First-principles data

## Na2In2RhO6 (space group C2/m, no. 12)
r²SCAN results
volume: 13.0 Å³/atom

## Ti2CrCoIr2Ga2 (space group P-4m2, no. 115)
r²SCAN results
volume: 13.9 Å³/atom

## LaFe6Ga6 (space group Immm, no. 71)
r²SCAN results
volume: 14.8 Å³/atom

## Ce6Pd6P17 (space group I-43m)
r²SCAN results
volume: 19.4 Å³/atom
measured: volume = 19.05 Å³/atom (diffraction)

## LaGaO3 (space group I4/mcm, no. 140)
r²SCAN results
volume: 11.8 Å³/atom
measured: LaGaO3 (Pnma): volume = 11.74 Å³/atom (diffraction)

## Mn3Ge5Br16 (space group Cm, no. 8)
r²SCAN+U+rVV10 results
volume: 29.1 Å³/atom

## Tl2MgHgCl6 (space group P2_1/c, no. 14)
r²SCAN+rVV10 results
volume: 25.7 Å³/atom

## LaCoSi3 (space group I4mm)
r²SCAN results
volume: 16.7 Å³/atom

## Sc4W2Si3C3 (space group C2/c, no. 15)
r²SCAN results
volume: 14.6 Å³/atom

## Ba2BN2Br (space group R-3m, no. 166)
r²SCAN+rVV10 results
volume: 25.1 Å³/atom

## Bi2Ta6O19 (space group P6_3/mcm, no. 193)
r²SCAN results
volume: 12.8 Å³/atom

## LuAgP2S6 (space group P-31c, no. 163)
r²SCAN+rVV10 results
volume: 21.9 Å³/atom

## Zr6RhP2 (space group P-62m)
r²SCAN results
volume: 19.1 Å³/atom

## AgInGa5 (space group P4/mmm)
r²SCAN results
volume: 19.7 Å³/atom

## Ba3Al2UO8 (space group P-3m1, no. 164)
r²SCAN+U results
volume: 16.2 Å³/atom

## CaHg(CO3)2 (space group R-3, no. 148)
r²SCAN results
volume: 12.3 Å³/atom